Computed values

TiWHf2O8 [#6], (001) plane strained biaxially by -1.6% / PBEsol / atomic volume: 11.5 A^3/atom
InScO3 [#221] / r²SCAN / atomic volume: 13.0 A^3/atom
In3PAs2 [#186] / PBEsol / atomic volume: 27.3 A^3/atom
Sn2GeSiO8 [P-4m2] / AM05 / atomic volume: 24.2 A^3/atom
InSc2N3 [#164] / MACE-MPA-0 (machine-learned potential) / atomic volume: 12.0 A^3/atom
Pd6GeSi2 [P-62m], +2% biaxial strain in the (0001) plane / PBEsol / atomic volume: 14.2 A^3/atom
CsCl-type RuTi, (110) plane strained biaxially by -0.8% / r²SCAN / atomic volume: 14.3 A^3/atom [measured: unstrained RuTi (Pm-3m): volume = 14.47 Å³/atom (diffraction)]
YAuK2Cl6 [#225] / PBE / atomic volume: 30.9 A^3/atom